* LiMgWPd9 (#139): MACE-MPA-0 (machine-learned potential) cell volume per atom 15.4 Å^3/atom
* Sn2Se3 (#167): vdW-DF2 cell volume per atom 32.1 Å^3/atom
* VRh3Ga2 (#123): SevenNet-l3i5 (machine-learned potential) cell volume per atom 14.1 Å^3/atom
* TiNi2 (#194): r²SCAN+rVV10 cell volume per atom 12.1 Å^3/atom
* Hf2PtNiSi2 (#160): r²SCAN cell volume per atom 17.3 Å^3/atom
* SrIn2Bi (#59): r²SCAN cell volume per atom 32.2 Å^3/atom
* SrAg2Al2 (#129): PET-OMat-S (machine-learned potential) cell volume per atom 22.4 Å^3/atom
* Ta2NbW2Mo4 (#12): r²SCAN cell volume per atom 16.4 Å^3/atom
* In3Ga2AsSb4 (#8): GGA-PBEsol cell volume per atom 30.8 Å^3/atom
* NaAlPb2O6 (R3): r²SCAN cell volume per atom 12.2 Å^3/atom
* Rh4Al (I4/m): GGA-PBEsol cell volume per atom 13.5 Å^3/atom
* Sc4SbTeS3 (Cm): HSE cell volume per atom 22.7 Å^3/atom
* Ir3Ni (P-6m2): r²SCAN cell volume per atom 13.5 Å^3/atom
* HgZn2S2Se (R3m): MACE-MPA-0 (machine-learned potential) cell volume per atom 23.4 Å^3/atom
* AgCu2AsS4 (#31): r²SCAN cell volume per atom 19.4 Å^3/atom
* Sr3Zn3Cd2InGa6 (#5): r²SCAN cell volume per atom 21.9 Å^3/atom
* SrIr2As2 (#139): r²SCAN cell volume per atom 20.2 Å^3/atom
* Zr3Cr2N5 (#12): r²SCAN cell volume per atom 10.9 Å^3/atom
* Cs2Li2TiTe4 (#3): GGA-PBEsol cell volume per atom 35.4 Å^3/atom
* Cr3Si (#223): r²SCAN cell volume per atom 11.2 Å^3/atom [observed: volume = 11.81 Å³/atom (diffraction)]
* LuTlPo2 (#166): PET-MAD-S 1.6 (machine-learned potential) cell volume per atom 36.6 Å^3/atom
* Sc8Ag4LiMg2Cu (Imm2): GGA-PBEsol cell volume per atom 19.8 Å^3/atom
* Ba3Sr3La2In8 (#139): SevenNet-0 (machine-learned potential) cell volume per atom 34.8 Å^3/atom
* V5Cr4Zn (P4/mmm): MACE-MPA-0 (machine-learned potential) cell volume per atom 12.8 Å^3/atom
* IrPt2S6 (#12): rVV10 cell volume per atom 19.9 Å^3/atom
* Ta2IrNiSi4 (#6): GGA-PBEsol cell volume per atom 14.2 Å^3/atom
* TaCo5Cu2 (#139): PET-OMat-S (machine-learned potential) (remark: doubtful: it relaxed to a cell whose proportions differ from the given one's by over 8%) cell volume per atom 11.8 Å^3/atom
* Ga2AlAsTeS2 (Cm): r²SCAN cell volume per atom 24.1 Å^3/atom
* Sr2SbBr (I41/amd): PET-MAD-S 1.6 (machine-learned potential) cell volume per atom 36.7 Å^3/atom
* K2VBr6 (#225): r²SCAN cell volume per atom 30.5 Å^3/atom
* Ca2MgWO6 (#14): HSE cell volume per atom 11.6 Å^3/atom [observed: volume = 11.60 Å³/atom (293 K, diffraction)]
* ordered Mo0.5W0.5Pd2 (#59): PET-OMat-S (machine-learned potential) cell volume per atom 15.1 Å^3/atom